DFT results

Crystal; Symmetry; System; Theory; Remark; Result; measured
Pt3Al; Pm-3m; (110) surface; r2SCAN meta-GGA; -; workfunction 4.82 eV; -
sillimanite (Al₂SiO₅); No. 62; -; HSE06 hybrid DFT; -; computed band gap 7.07 eV; band gap 9.1 eV (single crystal, XPS valence edge plus core-level electron energy loss onset)
Bi₂SeS₂; No. 62; (100)-oriented surface; r2SCAN meta-GGA; -; surface energy γ 0.12 J/m^2; -
Mg(OTf)2; No. 148; (0001)-oriented surface; DD-RSH-CAM, as a correction to r²SCAN+rVV10; -; "depth of the valence band maximum below the vacuum level from DD-RSH-CAM 11.75 eV; DD-RSH-CAM electron affinity -0.98 eV"; -
Y₅PbTe₄; No. 87; -; r2SCAN meta-GGA; -; total magnetic moment per atom 0.00 μB/atom; -
RuAl₇Y₂₄O₄₈; No. 8; -; r2SCAN meta-GGA; -; B_0 151 GPa; -
SnBeK₂Te₄; No. 121; (301)-oriented surface; r²SCAN+rVV10; -; surface energy γ 0.40 J/m^2; -
Al₇₂O₇₁N₂₄Se; No. 8; -; r2SCAN meta-GGA; -; average volume per atom 9.2 A^3/atom; -
Ga4SbAs3; P-43m; -; r²SCAN+rVV10; -; "equilibrium crystal shape (ECS) elongation 1; flatness of the minimum-surface-energy crystal shape 1; fractional area of the dominant set of symmetry-equivalent faces on the Wulff polyhedron 91 %; Wulff-averaged surface energy 0.782 J/m^2; formation energy E_f of 5 nm NPs -0.201 eV atom⁻¹; Wulff crystal sphericity 0.92"; -
BaSi7P10; P1; (010) surface; r2SCAN meta-GGA; may be polar; surface energy γ 0.84 J/m^2; -
OsMnDy; No. 63; -; r2SCAN meta-GGA; -; ΔE_f -0.32 eV atom⁻¹; -
VBe₁₅S₁₆; No. 160; -; r2SCAN meta-GGA; -; average volume per atom 14.9 A^3/atom; -